Computed values

[DFT-PBEsol] MgGa3 in Pm-3m: mean atomic volume = 17.9 Å3/atom
[PET-OMat-S (machine-learned potential)] V2Nb3Ta2C7 in R3m, -1% [0001] uniaxial strain: mean atomic volume = 10.7 Å3/atom
[vdW-DF-C09] B2 MgAg: mean atomic volume = 17.8 Å3/atom [experiment: volume = 18.16 Å³/atom (diffraction)]
[optB88-vdW] ordered RuGe0.25Si0.75 in R3: mean atomic volume = 13.8 Å3/atom
[PET-MAD-S 1.6 (machine-learned potential)] SrAl2ZrO6 in R32, pressurized to 12 GPa: mean atomic volume = 9.6 Å3/atom
[DFT-PBEsol] InScO3 in C2/m: mean atomic volume = 12.7 Å3/atom
[PET-OMAD-S (machine-learned potential)] Hf2ZrO6 in P-3m1: mean atomic volume = 10.7 Å3/atom
[rigid-ion Morse (force field)] SnGeSi4O12 in C2: mean atomic volume = 14.1 Å3/atom